Computed values

Calculations on ReZrSe4 (Cmmm) with r²SCAN+SOC yield a net spin moment of 0.29 μ_B/atom.
With DFT-LDA, we obtain for Ti3NbRu3Co (P4mm) (remark: doubtful) a cell volume per atom of 13.7 Å³/atom.
With r2SCAN meta-GGA, we obtain for RuNiCu (Imm2) a theoretical VBM–CBM gap of 0.00 eV.
With r²SCAN+rVV10, we obtain for NbW<sub>2</sub>Te<sub>6</sub> (Cm) a heat of formation of -0.22 eV/atom.
With GGA-PBEsol, we obtain for FeCo<sub>5</sub>Ga<sub>4</sub> (P4/mmm) a net spin moment of 0.54 μ_B/atom.
Calculations on TiV<sub>5</sub>Cr<sub>2</sub> (I4/mmm) (lattice fixed to that of TiV<sub>5</sub>W<sub>2</sub>) with r²SCAN+rVV10 (remark: doubtful) yield an average DOS within approximately ±0.2 eV of the Fermi level of 1.361 states/eV per atom, a DOS spin polarization near E<sub>F</sub> of 24.67 % and a largest local spin magnetic moment μ<sub>spin</sub> of 2.204 μ_B.
With WC, we obtain for FeCSi (C2/m) (moments aligned ferromagnetically) an average DOS within approximately ±0.4 eV of the Fermi level of 0.445 states/eV per atom, a DOS spin polarization near E<sub>F</sub> of -7.12 % and a largest local spin magnetic moment μ<sub>spin</sub> of 0.568 μ_B.
Calculations on Cr<sub>2</sub>Ti<sub>3</sub>O<sub>8</sub> (C2/m) (lattice fixed to that of Cu<sub>2</sub>Ti<sub>3</sub>O<sub>8</sub>) with r2SCAN meta-GGA yield a ⟨d<sub>NN</sub>⟩ of 1.955 Å and an average distance from the Cr site to its 5 nearest neighbors of 2.031 Å.
Calculations on LiPt<sub>4</sub>Ni<sub>2</sub>Pd<sub>2</sub> (Imm2) with PBEsol+DMFT yield a maximum PM-phase persistent d-shell moment of 0.443 μ_B, a largest instantaneous d-electron local moment of 1.062 μ_B and a quasiparticle mass enhancement factor m*/m<sub>b</sub> of 1.562.
With HSE03, we obtain for Ti<sub>2</sub>Mo<sub>3</sub> (R-3m) a theoretical VBM–CBM gap of 0.00 eV.
With BLYP, we obtain for Ga<sub>3</sub>N<sub>2</sub>P (R3) (remark: doubtful: it includes the strain energy of another functional's geometry) a heat of formation of -0.16 eV/atom.
With rVV10, we obtain for NbSeSH (R3m) (-1.5% uniaxial strain parallel to [11-20]) (remark: doubtful) an electron effective mass of 0.72 m₀.
Calculations on Na<sub>2</sub>HfTaO<sub>6</sub> (P4/mmm) with MACE-MPA-0 (machine-learned potential) (remark: without LO-TO splitting) yield a highest Γ-point phonon frequency of 793 cm^-1.
With rMS-RPBEl, we obtain for Pb<sub>2</sub>CdSnS<sub>4</sub> (Cmmm) (remark: doubtful: it includes the strain energy of another functional's geometry) a heat of formation of -0.34 eV/atom.
Calculations on La<sub>6</sub>TaO<sub>12</sub> (R-3) with r2SCAN meta-GGA yield an average DOS within approximately ±0.4 eV of the Fermi level of 0.861 states/eV per atom.
With r2SCAN meta-GGA, we obtain for InAlNSb (Pmc2<sub>1</sub>) a theoretical VBM–CBM gap of 0.00 eV.
Calculations on CoMgGe (P4/nmm) with r2SCAN meta-GGA yield a cell volume per atom of 15.1 Å³/atom.
With PBEsol+DMFT, we obtain for IrPd (I41/amd) a maximum PM-phase persistent d-shell moment of 0.043 μ_B, a largest instantaneous d-electron local moment of 0.814 μ_B and a quasiparticle mass enhancement factor m*/m<sub>b</sub> of 1.033.
Calculations on C5H5Cl3Ti (P21/m) (at 1.5 GPa) with rVV10 yield a cell volume per atom of 12.8 Å³/atom. In experiments on C5H5Cl3Ti (P21/m) at ambient pressure, the volume is 14.71 Å³/atom (296 K, diffraction).
With EAM (force field), we obtain for Ta<sub>8</sub>Ni<sub>3</sub>Pt (I4/m) a cell volume per atom of 16.0 Å³/atom.
With DSH, we obtain for HfH<sub>2</sub>Se<sub>2</sub> (C2/m) a theoretical VBM–CBM gap of 1.46 eV.
With AM05, we obtain for Li<sub>2</sub>BaGeSTeSe<sub>2</sub> (Cm) a cell volume per atom of 26.6 Å³/atom.
Calculations on CaIn<sub>5</sub>O<sub>8</sub> (F-43m) with HSE06 hybrid DFT (remark: doubtful: it includes the strain energy of another functional's geometry) yield a heat of formation of -1.78 eV/atom.
Calculations on TaPtNi<sub>2</sub> (P4/mmm) with GGA-PBEsol yield an average DOS within approximately ±0.2 eV of the Fermi level of 1.272 states/eV per atom and a mean magnitude of the group velocity on the Fermi surface of 1.898 10⁵ m/s.